Relaxed structures from a DFT study of interstitial Au in Pb2ZrTiO6 (R3m)

They can include metastable forms and reference structures, such as a clean host or a free molecule. Learned potentials proposed many of the starting structures, and made any amorphous part.

A periodic cell (AuO78Pb26Ti13Zr13, charge -1), relaxed in r2SCAN:
131
Lattice="11.4679 -3.3105 4.7477 8.6009 1.6552 -9.4954 2.867 8.2762 9.4954" pbc="T T T"
O 9.906 2.524 -7.62
Ti 8.607 1.633 -6.229
O 15.768 0.789 -5.364
O 7.143 0.832 -5.314
O 12.911 0.761 -5.312
O 8.559 3.328 -5.329
O 9.997 0.913 -5.241
Pb 11.524 3.327 -4.794
Zr 11.456 -0.007 -3.877
Zr 17.197 -0.018 -3.897
Zr 8.657 4.936 -3.924
O 17.249 1.787 -3.006
O 12.925 -0.983 -2.896
O 18.687 -0.867 -2.871
O 10.119 4.048 -2.892
O 12.833 4.074 -2.87
O 7.055 4.163 -2.853
O 15.642 -0.781 -2.815
O 5.748 1.74 -2.799
O 11.439 1.726 -2.814
Pb 8.667 1.57 -2.462
Pb 14.362 1.579 -2.519
Pb 11.428 6.871 -2.523
Ti 17.301 3.264 -1.68
Ti 14.323 -1.645 -1.487
Ti 5.757 3.227 -1.506
Ti 11.443 3.313 -1.52
O 15.824 1.887 -0.818
O 8.621 0.063 -0.581
O 4.269 2.516 -0.566
O 10.03 2.52 -0.553
O 18.655 2.478 -0.614
O 11.4 4.977 -0.558
Pb 13.899 5.273 -0.616
O 12.821 7.518 -0.603
O 14.093 -0.063 -0.513
O 2.828 0.015 -0.548
O 7.17 2.511 -0.542
O 12.924 2.57 -0.547
O 9.996 7.465 -0.543
Pb 5.854 -0.09 -0.067
Pb 11.584 0.045 -0.06
Pb 17.219 0.038 -0.133
Pb 8.67 4.935 0.016
Au 16.063 3.993 0.418
Zr 14.397 1.751 0.841
Zr 17.18 6.558 0.834
Zr 2.91 1.631 0.883
Zr 8.643 1.66 0.884
Zr 11.435 6.665 0.894
O 12.824 0.82 1.831
O 13.005 5.777 1.782
O 18.779 5.816 1.848
O 11.527 -1.535 1.864
O 7.117 0.744 1.866
O 15.801 0.722 1.861
O 4.395 0.802 1.923
O 10.121 0.781 1.901
O 2.857 3.414 1.854
O 8.573 3.421 1.893
O 20.009 3.388 1.888
O 7.255 5.747 1.885
O 9.94 5.782 1.927
O 11.473 8.407 1.901
O 14.111 3.297 2.239
O 15.705 6.019 2.246
Pb 8.504 -1.63 2.253
Pb 14.348 -1.491 2.251
Pb 5.771 3.296 2.294
Pb 11.677 3.31 2.266
Pb 14.428 8.112 2.263
Pb 8.568 8.257 2.339
Pb 17.615 3.057 2.433
Ti 5.712 -0.022 3.228
Ti 11.485 0.005 3.222
Ti 14.383 4.962 3.24
Ti 20.093 5.022 3.248
Ti 8.618 4.966 3.277
O 11.495 1.697 4.148
O 10.053 -0.794 4.167
O 12.921 -0.792 4.162
O 5.75 1.612 4.191
O 4.293 4.067 4.167
O 7.13 4.133 4.165
O 18.641 4.216 4.246
O 12.752 4.348 4.25
O 20.063 6.648 4.176
O 8.523 6.651 4.185
O 14.09 6.672 4.222
O 17.123 1.618 4.26
O 9.944 4.157 4.271
O 15.675 4.239 4.371
Pb 8.75 1.619 4.564
Pb 11.512 -3.271 4.718
Pb 14.466 1.602 4.655
Pb 5.73 6.63 4.711
Pb 11.6 6.559 4.652
Pb 17.176 6.559 4.66
Zr 5.783 3.291 5.593
Zr 11.541 3.308 5.606
Zr 8.626 8.29 5.632
Zr 17.216 3.308 5.662
O 9.957 2.375 6.495
O 5.686 5.037 6.632
O 4.357 7.368 6.609
O 7.051 7.43 6.647
O 12.779 7.403 6.646
O 7.232 2.44 6.718
O 15.702 2.438 6.686
O 13.003 2.47 6.67
O 11.325 5.045 6.713
O 17.243 5.049 6.679
O 10.094 7.449 6.678
Pb 8.808 4.986 6.919
Pb 11.585 -0.092 6.998
Pb 14.431 4.95 7.022
Ti 14.363 1.655 7.997
Ti 11.472 6.637 8.012
Ti 5.782 6.713 7.966
O 9.165 3.579 8.671
O 12.926 0.774 8.922
O 15.744 5.715 8.906
O 14.381 3.26 8.978
O 7.06 5.744 8.985
O 12.849 5.759 8.967
O 18.615 5.852 8.969
O 9.982 6.042 9.018
Pb 11.441 3.303 9.362
Zr 14.323 5.004 10.357
O 8.592 6.716 11.332
O 12.902 4.039 11.455

A periodic cell (AuO78Pb26Ti13Zr13, atomic moments summing to 0.8 μB), relaxed in r2SCAN:
131
Lattice="11.4679 -3.3105 4.7477 8.6009 1.6552 -9.4954 2.867 8.2762 9.4954" pbc="T T T"
O 9.904 2.521 -7.618
Ti 8.59 1.625 -6.234
O 15.769 0.793 -5.353
O 7.136 0.83 -5.321
O 12.907 0.765 -5.306
O 9.995 0.889 -5.259
O 8.554 3.319 -5.33
Pb 11.528 3.302 -4.792
Zr 11.445 -0.016 -3.88
Zr 17.176 -0.031 -3.896
Zr 8.656 4.921 -3.928
O 17.262 1.766 -2.986
O 12.923 -0.983 -2.889
O 18.694 -0.868 -2.885
O 10.126 4.05 -2.887
O 12.856 4.052 -2.855
O 7.043 4.165 -2.873
O 15.647 -0.822 -2.822
O 5.771 1.746 -2.83
O 11.46 1.726 -2.836
Pb 8.598 1.562 -2.463
Pb 14.299 1.666 -2.491
Pb 11.405 6.852 -2.527
Ti 17.332 3.236 -1.726
Ti 14.315 -1.638 -1.489
Ti 5.735 3.224 -1.508
Ti 11.424 3.292 -1.523
O 15.802 2.013 -0.751
O 8.618 0.042 -0.584
O 4.276 2.496 -0.566
O 7.169 2.488 -0.564
O 10.03 2.499 -0.554
O 12.907 2.51 -0.559
O 18.655 2.48 -0.618
O 11.451 4.961 -0.562
Pb 13.866 5.281 -0.572
O 10.002 7.448 -0.566
O 12.846 7.46 -0.607
O 14.134 -0.072 -0.509
O 2.817 0 -0.548
Pb 5.831 -0.076 -0.059
Pb 11.529 0.031 -0.057
Pb 17.194 0.04 -0.104
Pb 8.628 4.939 0.013
Au 16.05 3.985 0.424
Zr 2.905 1.62 0.881
Zr 8.624 1.66 0.877
Zr 14.345 1.709 0.867
Zr 17.182 6.594 0.862
Zr 11.406 6.674 0.891
O 12.817 0.763 1.846
O 12.981 5.78 1.787
O 11.504 -1.561 1.873
O 7.116 0.739 1.872
O 15.79 0.703 1.867
O 4.398 0.793 1.915
O 10.11 0.762 1.888
O 2.855 3.402 1.854
O 8.569 3.412 1.882
O 19.989 3.378 1.869
O 7.252 5.746 1.882
O 9.938 5.755 1.912
O 18.773 5.807 1.852
O 11.482 8.406 1.895
O 14.119 3.308 2.165
O 15.687 5.971 2.165
Pb 8.524 -1.595 2.264
Pb 14.305 -1.505 2.257
Pb 5.736 3.3 2.299
Pb 11.605 3.365 2.275
Pb 14.368 8.115 2.272
Pb 8.521 8.273 2.333
Pb 17.603 3.053 2.424
Ti 5.705 -0.025 3.24
Ti 11.469 0.007 3.232
Ti 14.374 4.95 3.227
Ti 20.081 5.023 3.241
Ti 8.602 4.966 3.272
O 11.487 1.685 4.147
O 10.04 -0.813 4.165
O 12.907 -0.805 4.172
O 5.736 1.614 4.19
O 17.166 1.617 4.229
O 4.294 4.076 4.174
O 7.143 4.114 4.169
O 9.961 4.133 4.231
O 18.64 4.172 4.218
O 12.764 4.319 4.227
O 8.54 6.635 4.187
O 20.066 6.628 4.182
O 14.131 6.66 4.204
O 15.679 4.214 4.333
Pb 8.703 1.645 4.549
Pb 11.491 -3.246 4.714
Pb 14.411 1.606 4.687
Pb 5.693 6.647 4.702
Pb 11.568 6.562 4.658
Pb 17.151 6.569 4.684
Zr 5.778 3.297 5.599
Zr 11.53 3.313 5.598
Zr 8.609 8.282 5.623
Zr 17.198 3.303 5.654
O 9.949 2.387 6.497
O 13.009 2.463 6.64
O 4.348 7.343 6.605
O 7.05 7.417 6.641
O 12.781 7.381 6.634
O 7.235 2.406 6.691
O 15.705 2.41 6.668
O 5.706 5.016 6.662
O 11.323 5.04 6.695
O 17.242 5.041 6.66
O 10.097 7.449 6.662
Pb 11.581 -0.129 6.981
Pb 8.751 5.001 6.965
Pb 14.396 4.955 7.035
Ti 14.347 1.648 7.999
Ti 11.465 6.627 8.002
Ti 5.783 6.7 7.963
O 9.04 3.517 8.731
O 12.917 0.782 8.921
O 15.751 5.701 8.911
O 12.861 5.76 8.95
O 14.371 3.259 8.959
O 7.09 5.768 8.973
O 18.61 5.819 8.955
O 9.978 5.997 8.99
Pb 11.412 3.285 9.389
Zr 14.314 4.992 10.355
O 8.601 6.722 11.346
O 12.883 4.008 11.422

A periodic cell (AuO78Pb26Ti13Zr13, charge +2, atomic moments summing to 0.9 μB), relaxed in r2SCAN with forces of up to 0.13 eV/Å left:
131
Lattice="11.4679 -3.3105 4.7477 8.6009 1.6552 -9.4954 2.867 8.2762 9.4954" pbc="T T T"
O 9.968 2.434 -7.616
Ti 8.604 1.638 -6.262
O 7.179 0.809 -5.332
O 12.911 0.843 -5.315
O 10.04 0.877 -5.303
O 15.802 0.882 -5.31
O 8.541 3.325 -5.334
Pb 11.553 3.284 -4.813
Zr 11.498 0.005 -3.868
Zr 17.208 0.003 -3.875
Zr 8.689 4.91 -3.889
O 12.978 -0.944 -2.911
O 18.734 -0.872 -2.884
O 15.678 -0.847 -2.878
O 5.798 1.76 -2.888
O 11.521 1.753 -2.87
O 17.277 1.764 -2.877
O 10.123 4.029 -2.852
O 7.062 4.137 -2.894
O 12.806 4.127 -2.882
Pb 8.711 1.575 -2.466
Pb 14.34 1.665 -2.528
Pb 11.542 6.644 -2.453
Ti 17.176 3.327 -1.555
Ti 14.346 -1.68 -1.535
Ti 5.822 3.195 -1.534
Ti 11.466 3.339 -1.505
O 2.823 -0.004 -0.559
O 8.61 0.002 -0.551
O 14.257 -0.011 -0.619
O 4.358 2.391 -0.591
O 10.076 2.439 -0.564
O 15.781 2.437 -0.594
O 7.211 2.454 -0.583
O 12.925 2.511 -0.611
O 11.435 4.975 -0.571
O 12.93 7.41 -0.575
O 10.075 7.491 -0.578
O 18.622 2.51 -0.54
O 17.139 4.941 -0.519
Pb 5.782 0.047 -0.051
Pb 11.415 -0.015 -0.083
Pb 17.29 0.043 -0.082
Pb 8.613 5.019 -0.055
Pb 14.393 5.04 -0.081
Zr 14.25 1.602 0.721
Zr 2.899 1.627 0.876
Zr 8.627 1.68 0.887
Zr 11.469 6.637 0.865
Pb 17.78 3.617 1.672
O 15.774 0.647 1.828
O 12.782 0.812 1.846
O 14.252 3.401 1.843
O 20.106 3.409 1.849
O 11.513 -1.543 1.88
O 4.378 0.738 1.884
O 7.073 0.831 1.873
O 10.105 0.753 1.9
O 2.885 3.386 1.921
O 8.603 3.435 1.859
O 7.233 5.746 1.876
O 12.963 5.718 1.866
O 9.927 5.794 1.866
O 15.654 5.789 1.866
O 18.721 5.76 1.851
O 11.502 8.384 1.877
Pb 8.587 -1.645 2.29
Pb 14.363 -1.615 2.308
Pb 11.519 3.337 2.304
Pb 5.758 3.374 2.285
Pb 8.59 8.263 2.295
Pb 14.345 8.397 2.296
Au 15.735 2.468 3.072
Ti 11.427 -0.016 3.208
Ti 8.605 4.975 3.229
Ti 14.265 5.098 3.233
Ti 5.76 0.029 3.252
Ti 20.122 4.998 3.263
O 10.054 -0.85 4.169
O 12.933 -0.777 4.185
O 5.705 1.674 4.18
O 11.477 1.656 4.198
O 7.172 4.133 4.164
O 10.023 4.148 4.168
O 18.683 4.144 4.162
O 4.316 4.176 4.195
O 12.869 4.179 4.171
O 8.572 6.628 4.178
O 20.058 6.645 4.169
O 14.246 6.682 4.16
O 17.247 1.548 4.278
O 15.713 4.306 4.291
Pb 11.489 -3.29 4.711
Pb 8.594 1.671 4.68
Pb 5.789 6.631 4.691
Pb 17.251 6.586 4.676
Pb 11.47 6.681 4.707
Pb 13.894 1.45 4.848
Zr 5.744 3.329 5.619
Zr 17.201 3.306 5.601
Zr 11.41 3.378 5.625
Zr 8.606 8.283 5.606
O 7.225 2.381 6.62
O 9.896 2.499 6.625
O 5.774 5.067 6.63
O 11.472 5.098 6.639
O 17.264 5.059 6.61
O 4.384 7.362 6.63
O 7.088 7.426 6.634
O 10.102 7.396 6.631
O 12.795 7.469 6.634
O 12.896 2.441 6.688
O 15.665 2.519 6.689
Pb 14.428 4.895 7.005
Pb 8.611 5.038 7.05
Pb 11.411 -0.015 7.075
Ti 14.364 1.651 8.013
Ti 5.733 6.641 7.983
Ti 11.483 6.63 7.997
O 12.921 0.802 8.94
O 15.781 5.735 8.893
O 7.176 5.813 8.925
O 10.028 5.799 8.913
O 12.887 5.787 8.949
O 18.637 5.808 8.923
O 14.248 3.306 8.957
Pb 11.7 3.425 9.328
Zr 14.384 4.986 10.375
Zr 8.584 5.052 10.359
O 12.824 4.126 11.36
O 8.658 6.745 11.398

A periodic cell (AuO78Pb26Ti13Zr13, charge +4, atomic moments summing to 0.9 μB), relaxed in r2SCAN with forces of up to 0.10 eV/Å left:
131
Lattice="11.4679 -3.3105 4.7477 8.6009 1.6552 -9.4954 2.867 8.2762 9.4954" pbc="T T T"
O 9.925 2.483 -7.609
Ti 8.614 1.662 -6.269
O 12.884 0.849 -5.346
O 7.126 0.891 -5.335
O 10.028 0.896 -5.309
O 15.746 0.889 -5.28
O 8.535 3.343 -5.327
Pb 11.426 3.25 -4.808
Zr 11.457 -0.022 -3.907
Zr 17.186 -0.028 -3.888
Zr 8.575 4.955 -3.893
O 12.98 -0.837 -2.864
O 18.735 -0.805 -2.885
O 5.805 1.776 -2.88
O 11.478 1.775 -2.887
O 17.28 1.786 -2.898
O 10.076 4.101 -2.874
O 6.999 4.183 -2.868
O 12.732 4.198 -2.852
O 15.639 -0.763 -2.823
Pb 14.285 1.448 -2.581
Pb 8.703 1.494 -2.486
Pb 11.435 6.479 -2.478
Ti 14.341 -1.672 -1.565
Ti 5.903 3.324 -1.543
Ti 11.414 3.296 -1.523
Ti 17.201 3.297 -1.527
O 8.593 0.014 -0.567
O 14.258 0.054 -0.602
O 4.311 2.53 -0.565
O 9.989 2.51 -0.588
O 15.8 2.473 -0.584
O 12.865 2.567 -0.56
O 18.68 2.57 -0.592
O 11.349 4.986 -0.567
O 17.159 4.973 -0.559
O 12.892 7.41 -0.58
O 2.824 -0.034 -0.537
O 7.149 2.517 -0.498
O 10.015 7.497 -0.545
Pb 11.443 -0.195 -0.151
Pb 17.213 -0.188 -0.131
Pb 5.698 -0.04 -0.081
Pb 8.721 4.91 -0.056
Pb 14.346 5.013 -0.077
Zr 14.321 1.787 0.657
Zr 2.839 1.642 0.879
Zr 8.587 1.64 0.873
Zr 11.486 6.617 0.863
Pb 14.307 -2.308 1.616
O 4.405 0.832 1.832
O 10.166 0.804 1.845
O 14.39 3.448 1.834
O 11.48 -1.549 1.862
O 7.085 0.801 1.896
O 15.777 0.811 1.907
O 12.864 0.864 1.943
O 2.975 3.422 1.931
O 8.717 3.419 1.902
O 20.043 3.422 1.882
O 7.255 5.746 1.946
O 12.954 5.726 1.905
O 15.645 5.821 1.898
O 18.697 5.774 1.885
O 9.91 5.858 1.873
O 11.424 8.403 1.862
Pb 8.478 -1.801 2.249
Pb 5.589 3.24 2.243
Pb 8.761 8.119 2.241
Pb 11.441 3.268 2.303
Pb 17.202 3.271 2.306
Pb 14.398 8.259 2.292
Au 14.321 0.044 3.064
Ti 5.744 0.004 3.225
Ti 11.278 0.008 3.186
Ti 8.591 4.937 3.248
Ti 20.071 4.939 3.243
Ti 14.338 4.993 3.183
O 10.005 -0.834 4.173
O 12.865 -0.735 4.224
O 5.684 1.691 4.167
O 11.335 1.673 4.17
O 17.195 1.683 4.179
O 12.967 4.063 4.198
O 15.739 4.134 4.206
O 7.206 4.186 4.244
O 18.594 4.186 4.181
O 4.361 4.264 4.197
O 10.113 4.254 4.189
O 14.297 6.633 4.171
O 19.994 6.64 4.191
O 8.626 6.663 4.171
Pb 5.684 6.336 4.539
Pb 8.531 1.608 4.676
Pb 11.492 6.516 4.684
Pb 17.222 6.552 4.667
Pb 14.387 2.166 4.859
Zr 5.699 3.253 5.635
Zr 11.395 3.298 5.614
Zr 17.31 3.311 5.622
Zr 8.681 8.234 5.605
O 7.249 2.46 6.64
O 12.983 2.459 6.639
O 5.792 5.069 6.61
O 11.574 5.077 6.626
O 17.256 5.111 6.638
O 4.39 7.419 6.598
O 10.151 7.382 6.636
O 7.082 7.477 6.645
O 9.9 2.53 6.654
O 15.695 2.557 6.65
O 12.809 7.497 6.654
Pb 11.349 -0.09 6.99
Pb 8.454 4.843 6.99
Pb 14.264 4.933 7.074
Ti 14.281 1.603 8.012
Ti 5.714 6.594 8.026
Ti 11.423 6.597 7.992
O 14.306 3.339 8.922
O 7.16 5.798 8.925
O 12.954 5.879 8.933
O 12.924 0.84 8.983
O 10.058 5.798 8.964
O 15.795 5.856 9.012
O 18.581 5.929 9.076
Pb 11.347 3.215 9.416
Zr 8.593 4.958 10.346
Zr 14.223 4.906 10.364
O 12.749 4.14 11.422
O 8.599 6.739 11.363
Pb 14.328 4.915 14.165

A periodic cell (AuO78Pb26Ti13Zr13, charge +5), relaxed in r2SCAN:
131
Lattice="11.4679 -3.3105 4.7477 8.6009 1.6552 -9.4954 2.867 8.2762 9.4954" pbc="T T T"
O 10.013 2.303 -7.66
Ti 8.623 1.666 -6.284
O 8.734 3.335 -5.355
O 9.965 0.76 -5.331
O 15.691 0.774 -5.264
O 12.839 0.943 -5.342
O 7.056 1.026 -5.325
Pb 11.438 3.29 -4.828
Zr 11.468 -0.003 -3.919
Zr 17.182 -0.032 -3.854
Zr 8.554 4.946 -3.907
O 13.07 -0.709 -2.901
O 18.814 -0.695 -2.875
O 11.322 1.766 -2.886
O 17.137 1.776 -2.881
O 7.036 3.956 -2.94
O 12.794 4.059 -2.897
O 10.12 4.206 -2.857
O 15.744 -0.929 -2.771
Pb 3.28 0.92 -2.813
O 5.478 1.682 -2.845
Pb 14.302 1.533 -2.59
Pb 8.76 1.55 -2.479
Pb 11.338 6.502 -2.533
Ti 14.297 -1.645 -1.508
Ti 11.434 3.33 -1.533
Ti 17.218 3.299 -1.523
Ti 5.903 3.356 -1.516
O 3.063 0.054 -0.693
O 8.738 0.003 -0.563
O 14.379 0.058 -0.601
O 18.652 2.447 -0.621
O 12.844 2.463 -0.608
O 9.973 2.59 -0.578
O 11.52 4.996 -0.579
O 17.285 4.974 -0.561
O 9.981 7.4 -0.553
O 7.113 2.405 -0.54
O 4.288 2.632 -0.507
O 15.776 2.579 -0.531
O 12.853 7.625 -0.544
Pb 11.434 -0.115 -0.152
Pb 17.145 -0.184 -0.144
Pb 5.755 -0.054 -0.085
Pb 8.698 4.945 -0.074
Pb 14.402 4.976 -0.096
Zr 14.315 1.79 0.663
Zr 11.517 6.604 0.843
Zr 2.87 1.654 0.906
Zr 8.588 1.653 0.867
O 4.454 0.864 1.844
O 14.25 3.436 1.841
O 9.97 5.766 1.837
O 11.297 -1.513 1.869
O 7.156 0.689 1.903
O 12.854 0.78 1.885
O 10.187 0.924 1.885
O 8.589 3.425 1.891
O 19.954 3.388 1.889
O 15.768 5.647 1.902
O 7.294 5.82 1.928
O 13.048 5.846 1.912
O 18.806 5.85 1.878
O 11.265 8.395 1.851
O 15.766 0.863 1.956
O 2.859 3.365 1.988
Pb 8.803 8.092 2.148
Pb 8.506 -1.725 2.273
Pb 5.598 3.31 2.253
Pb 11.452 3.267 2.293
Pb 17.209 3.349 2.3
Pb 14.418 8.307 2.273
Au 14.296 0.026 3.053
Ti 5.751 0.021 3.227
Ti 11.262 0.026 3.198
Ti 8.595 4.902 3.224
Ti 14.358 5.012 3.168
Ti 20.088 4.968 3.24
O 8.736 6.66 4.122
O 12.854 -0.809 4.185
O 9.951 -0.726 4.203
O 5.799 1.685 4.176
O 11.465 1.679 4.169
O 17.363 1.667 4.16
O 15.725 4.025 4.182
O 4.35 4.19 4.173
O 10.073 4.163 4.17
O 12.953 4.152 4.229
O 18.58 4.264 4.184
O 14.435 6.625 4.17
O 20.16 6.63 4.202
O 7.187 4.245 4.253
Pb 5.674 6.421 4.524
Pb 8.516 1.618 4.687
Pb 11.591 6.479 4.654
Pb 17.223 6.625 4.697
Pb 14.35 2.172 4.824
Zr 8.783 8.152 5.519
Zr 5.715 3.278 5.634
Zr 11.414 3.283 5.611
Zr 17.302 3.354 5.629
O 4.58 7.664 6.53
O 9.928 2.444 6.627
O 15.741 2.412 6.588
O 5.599 5.102 6.631
O 11.39 5.06 6.627
O 7.242 7.283 6.633
O 10.268 7.502 6.614
O 7.263 2.527 6.666
O 13.025 2.507 6.653
O 17.113 5.095 6.678
O 12.921 7.323 6.654
Pb 11.382 -0.079 6.98
Pb 8.652 4.841 7.011
Pb 14.339 4.994 7.073
Ti 14.298 1.631 8.025
Ti 5.753 6.482 7.997
Ti 11.468 6.596 7.99
O 14.479 3.343 8.935
O 12.852 5.723 8.95
O 9.982 5.9 8.927
O 15.617 6.005 8.895
O 12.917 0.949 9.039
O 7.087 5.683 8.98
O 18.378 5.796 9.232
Pb 11.469 3.25 9.433
Zr 8.639 4.955 10.363
Zr 14.292 4.993 10.363
O 12.9 3.986 11.396
O 8.523 6.712 11.383
Pb 14.319 4.901 14.141

A periodic cell (AuO36Pb12Ti6Zr6, charge +3), relaxed in r2SCAN with forces of up to 0.14 eV/Å left:
61
Lattice="5.7339 -6.621 -4.7477 -2.867 8.2762 -4.7477 5.7339 6.621 4.7477" pbc="T T T"
O 4.246 2.367 -7.594
Pb 2.331 4.761 -7.128
Ti 2.941 1.642 -6.279
O 2.797 3.294 -5.284
O 5.75 -1.665 -5.243
O 4.217 0.773 -5.249
O 7.08 5.75 -5.242
O 1.308 5.804 -5.222
O 4.275 5.91 -5.235
Pb 0.097 3.259 -4.869
Pb 5.848 3.453 -4.868
Pb 2.901 -1.598 -4.817
Au 7.152 -2.466 -4.018
Zr 2.888 4.99 -3.98
Zr 5.665 0.139 -3.897
Zr 8.638 5 -3.888
O 7.075 4.081 -2.885
O 4.183 8.994 -2.882
O 4.208 -0.896 -2.835
O 7.218 -0.841 -2.831
O 5.674 1.775 -2.797
O 1.384 4.016 -2.844
O 4.301 4.087 -2.813
O 2.753 6.646 -2.767
O 8.446 6.73 -2.831
O 1.484 8.998 -2.817
O 7.19 9.093 -2.841
Pb 8.668 1.57 -2.554
Pb 5.993 6.763 -2.553
Pb 2.971 1.904 -2.518
Pb 0.226 6.73 -2.514
Ti -0.123 3.284 -1.671
Ti 8.669 -1.623 -1.473
Ti 2.829 -1.54 -1.511
Ti 5.812 3.302 -1.52
Ti 2.884 8.399 -1.502
Pb 3.395 5.296 -0.821
O 8.508 0.037 -0.585
O 10 2.516 -0.56
O 5.747 5.011 -0.574
O 2.857 9.989 -0.556
O 4.19 12.55 -0.56
O 2.787 0.048 -0.547
O 4.284 2.54 -0.543
O 7.13 2.503 -0.525
O 1.388 7.545 -0.517
O 4.256 7.504 -0.482
O 7.133 7.519 -0.539
O 1.365 2.514 -0.448
Pb 5.882 -0.087 -0.155
Pb 0.102 0.061 -0.067
Zr 2.981 1.604 0.842
Zr 8.534 1.66 0.815
Zr 5.767 6.632 0.87
O 7.238 5.695 1.864
O 5.681 8.372 1.939
O 4.388 10.759 1.924
O 2.811 3.383 1.969
O 8.537 3.362 1.951
O 4.273 5.768 1.992
Pb 5.834 3.492 2.246

A periodic cell (AuO78Pb26Ti13Zr13, charge +3), relaxed in r2SCAN:
131
Lattice="11.4679 -3.3105 4.7477 8.6009 1.6552 -9.4954 2.867 8.2762 9.4954" pbc="T T T"
O 9.944 2.454 -7.655
Ti 8.635 1.744 -6.281
O 15.807 0.812 -5.333
O 7.181 0.875 -5.344
O 10.062 0.852 -5.328
O 12.944 0.863 -5.326
O 8.645 3.336 -5.333
Pb 11.503 3.27 -4.825
Zr 11.522 0.003 -3.856
Zr 17.248 0.023 -3.906
Zr 8.675 4.992 -3.895
O 15.753 -0.918 -2.892
O 18.729 -0.919 -2.888
O 13.058 -0.848 -2.889
O 11.457 1.759 -2.882
O 17.181 1.756 -2.885
O 12.844 4.047 -2.909
O 7.125 4.12 -2.884
O 10.14 4.078 -2.883
O 5.775 1.772 -2.844
Pb 8.722 1.693 -2.496
Pb 14.405 1.657 -2.462
Pb 11.541 6.67 -2.525
Ti 14.383 -1.646 -1.535
Ti 5.804 3.319 -1.498
Ti 11.527 3.301 -1.534
Ti 17.271 3.263 -1.527
O 2.848 0.021 -0.583
O 8.608 0.023 -0.615
O 14.378 -0.002 -0.589
O 18.643 2.435 -0.579
O 4.319 2.533 -0.573
O 7.207 2.497 -0.566
O 10.049 2.512 -0.586
O 12.922 2.464 -0.583
O 15.799 2.467 -0.599
O 11.5 4.966 -0.621
O 10.037 7.41 -0.614
O 12.877 7.49 -0.636
O 17.201 4.92 -0.535
Pb 8.725 4.962 -0.189
Pb 5.845 -0.038 -0.107
Pb 11.567 0.024 -0.072
Pb 17.286 0.096 -0.06
Pb 14.384 4.977 -0.029
Zr 11.472 6.628 0.747
Zr 8.655 1.631 0.843
Zr 14.401 1.649 0.844
Zr 2.895 1.673 0.847
O 7.113 0.727 1.823
O 10.143 0.723 1.844
O 14.308 3.421 1.846
O 10.005 5.687 1.816
O 11.508 -1.572 1.874
O 4.392 0.761 1.853
O 12.866 0.767 1.85
O 15.89 0.785 1.869
O 2.92 3.405 1.869
O 8.619 3.378 1.888
O 20.059 3.417 1.86
O 15.713 5.733 1.86
O 18.762 5.746 1.885
O 7.306 5.767 1.87
O 12.964 5.751 1.867
O 11.445 8.326 1.894
Pb 5.662 3.256 2.236
Pb 11.673 3.412 2.216
Pb 8.77 8.429 2.23
Pb 14.677 8.396 2.162
Pb 8.736 -1.645 2.267
Pb 14.355 -1.549 2.286
Pb 17.371 3.279 2.258
Ti 8.5 4.886 3.026
Ti 5.818 0 3.232
Ti 11.501 0.02 3.21
Ti 14.474 4.928 3.209
Ti 20.101 4.99 3.221
Pb 12.063 6.94 3.888
O 5.781 1.662 4.129
O 11.476 1.67 4.138
O 7.179 4.147 4.135
O 12.943 4.149 4.137
O 10.086 -0.833 4.171
O 12.928 -0.816 4.156
O 17.244 1.67 4.169
O 4.323 4.126 4.159
O 15.809 4.109 4.169
O 18.667 4.148 4.161
O 10.03 4.152 4.216
O 8.657 6.587 4.2
O 14.398 6.623 4.153
O 20.123 6.621 4.169
Pb 11.534 -3.252 4.657
Pb 14.509 1.623 4.65
Pb 8.664 1.686 4.697
Pb 5.79 6.626 4.685
Pb 17.291 6.651 4.679
Au 10.062 5.786 5.414
Zr 5.715 3.276 5.549
Zr 11.592 3.208 5.565
Zr 17.257 3.339 5.599
Zr 8.564 8.4 5.59
O 10.033 2.362 6.601
O 13.044 2.41 6.615
O 15.746 2.41 6.593
O 7.288 2.473 6.6
O 5.77 5.027 6.614
O 17.166 5.075 6.6
O 4.416 7.363 6.582
O 7.102 7.412 6.609
O 10.113 7.397 6.622
O 11.456 5.015 6.652
O 12.904 7.381 6.658
Pb 11.581 0.069 7.019
Pb 14.451 5.051 6.994
Pb 8.16 4.736 7.165
Ti 14.392 1.691 7.97
Ti 11.547 6.643 8.011
Ti 5.728 6.691 7.973
O 12.92 0.866 8.896
O 14.39 3.319 8.898
O 12.91 5.759 8.92
O 15.781 5.828 8.891
O 18.65 5.754 8.905
O 7.107 5.794 8.988
O 10.08 5.858 8.994
Pb 11.55 3.354 9.413
Zr 14.389 4.977 10.336
Zr 8.698 4.955 10.35
O 12.86 4.08 11.339
O 8.537 6.7 11.381
